Bi<sub>2</sub>ScS<sub>4</sub>Cl (C2/m, no. 12) by r²SCAN => bulk modulus 32 GPa
RbNaCdTe<sub>2</sub> (P2/c, no. 13) by DD-RSH-CAM => theoretical band gap 2.68 eV
Ga<sub>4</sub>TiO<sub>8</sub> (C2/m, no. 12), under 4 GPa by r²SCAN => mean electron effective mass 1.23 m_e
YInTa<sub>2</sub>O<sub>8</sub> (P2, no. 3) by r²SCAN => formation energy -3.11 eV/atom
ordered K<sub>2</sub>MgSn<sub>0.5</sub>Si<sub>0.5</sub> (Amm2, no. 38) by mBEEF => theoretical band gap 0.56 eV
MgSc<sub>2</sub>Se<sub>4</sub> (P-42m, no. 111) by HSE06 => theoretical smallest direct gap 3.261 eV; vs observed: MgSc2Se4 (Fd-3m): optical gap = 2.3 eV (a weak edge, below a stronger one near 2.8 eV, at 295 K, from a Tauc plot of absorption, on a powder)
RbVOI<sub>4</sub> (C2/m, no. 12) by r²SCAN+D3(BJ) => net magnetic moment 0.16 μB/atom
ordered Hg<sub>0.4</sub>Zn<sub>0.6</sub>Se<sub>0.4</sub>S<sub>0.2</sub>Te<sub>0.4</sub> (P1, no. 1), P1 chemical order, 59% hetero-pairs by PBEsol => formation energy -0.39 eV/atom
Ti<sub>2</sub>In (Cmcm, no. 63) by rev-vdW-DF2 => density of states within about 0.2 eV of the Fermi level 1.059 states/eV per atom
Co4PtRh3 (R3m), at 10 GPa by BEEF-vdW => net magnetic moment 1.00 μB/atom
ordered NiWS<sub>1.5</sub>Se<sub>2.5</sub> (P3m1, no. 156), keeping the Sn<sub>2</sub>W<sub>2</sub>S<sub>3</sub>Se<sub>5</sub> lattice by HSE06 => theoretical band gap 0.00 eV
Mg6CuGa2 (P-62m) by SevenNet-l3i5 (machine-learned potential) => volume 19.5 Å³/atom